Calculated properties

- monoclinic lithium zirconium oxide (space group C2/c, #15): an optimally tuned hybrid with spin-orbit coupling computed band gap 6.40 eV [experimental value: smallest direct gap = 5.5 eV (powder, UV-vis diffuse reflectance)]
- Na$_2$Zn$_2$Se$_3$ (space group C2/c, #15): r2SCAN+rVV10 bulk modulus 38 GPa
- Nd$_8$BiCr$_7$O$_{24}$ (space group P$\bar{1}$, #2): r2SCAN+U (remark: 4f moments left out) largest atomic moment 2.43 μB, magnetisation 0.07 T, lead of parallel spins over the best other order -27 meV per magnetic atom
- Sc$_3$Ga$_5$O$_{12}$ (space group Ia$\bar{3}$d, #230), substitutional cobalt on the gallium site: r2SCAN, against HSE06's band edges defect's donor level, below the conduction-band bottom 3.75 eV, defect's acceptor level, above the valence-band top 3.49 eV, defect's deepest level, from the nearer band edge 1.96 eV
- ordered Cd$_{0.5}$Zn$_{0.5}$Te (space group I$\bar{4}$2d, #122), (102) surface: the study of adsorption in HSE06+D4 (starting from r2SCAN+rVV10's structures) adsorption energy of O by HSE06+D4 1.99 eV, adsorption energy of S by HSE06+D4 0.57 eV, adsorption energy of O less that of S by HSE06+D4 1.428 eV
- CuAlTeSe (space group I212121): r²SCAN net magnetic moment 0.00 μB per atom
- Hf$_2$TlC (space group P6$_3$/mmc, #194): RPA on RPBE's orbitals, for r2SCAN's lowest face surface energy by the RPA 1.93 J/m²
- ordered Sn$_{0.5}$Ge$_{0.5}$O$_2$ (space group Cmmm, #65): HSE06 volume 10.6 Å³ per atom
- Zn31SnO16Se16 (space group C2): r2SCANh computed band gap with spin-orbit coupling 1.13 eV, density 5.73 g/cm³, energy above competing phases 127 meV/atom
- Cd5BeSe6 (space group C2), no spin: HSEsol volume 25.6 Å³ per atom
- AgGa$_{15}$Ge$_4$Sb$_8$Te$_4$ (space group Cm, #8), (31$\bar{1}$) surface: r2SCAN+rVV10 surface energy 0.71 J/m²
- LiErTe2 (space group P-421m): r2SCAN+rVV10 density 6.12 g/cm³, energy above competing phases 45 meV/atom
- Ag2SnTe2S (space group Cmc21), (100) surface: HSE06, as a correction to r2SCAN+rVV10 ionisation energy by HSE06 at the most stable face 5.21 eV, electron affinity by HSE06 4.50 eV
- CoZnSb$_2$ (space group P$\bar{3}$m1, #164), (11$\bar{2}$0) surface, NM calculation: r²SCAN surface energy 0.85 J/m²
- Rb$_8$Li$_8$Mg$_7$TiO$_{16}$ (space group P1, #1): r²SCAN largest atomic moment 0.74 μB, magnetisation 0.00 T, lead of parallel spins over the best other order -6 meV per magnetic atom
- Al2SeO6 (space group P42/mnm): HSE06 computed least direct gap 3.77 eV, computed band gap with spin-orbit coupling 3.77 eV, density 4.80 g/cm³, energy above competing phases 58 meV/atom
- Fe$_5$Ni$_4$ (space group I4/mmm, #139): r²SCAN largest atomic moment 2.95 μB, magnetisation 1.94 T, size of the spin polarisation at Fermi level 58 %, lead of parallel spins over the best other order 34 meV per magnetic atom
- Ca$_2$Zn$_{16}$Al (space group R3m, #160): r²SCAN net magnetic moment 0.00 μB per atom
- Hf$_4$C$_3$ (space group R$\bar{3}$m, #166): r²SCAN density 12.51 g/cm³, energy above competing phases 36 meV/atom, cohesive energy 7.85 eV/atom, states at Fermi level 0.37 per eV per atom
- MgAg7Zn4 (space group Cmmm), (112) surface: r²SCAN work function 4.31 eV
- Y$_2$Ge (space group P$\bar{6}$2m, #189), (10$\bar{1}$0) surface: r²SCAN (remark: on (10−10), next to Y) barrier to splitting adsorbed CH4 in r2SCAN 0.79 eV, barrier to splitting gaseous CH4 in r2SCAN 0.558 eV, energy of CH4's fragments side by side in r2SCAN -1.40 eV, transition-state energy for splitting CH4 in r2SCAN 0.56 eV
- RbLiPbF$_6$ (space group P$\bar{3}$1c, #163): r2SCAN+rVV10 volume 17.1 Å³ per atom
- Pd$_4$PbGeAs$_2$ (space group Imm2, #44): r2SCAN+rVV10 volume 17.9 Å³ per atom
- Cs$_2$Pd$_2$Au (space group R$\bar{3}$m, #166): r²SCAN density 5.33 g/cm³, energy above competing phases -7 meV/atom, cohesive energy 2.78 eV/atom, states at Fermi level 0.51 per eV per atom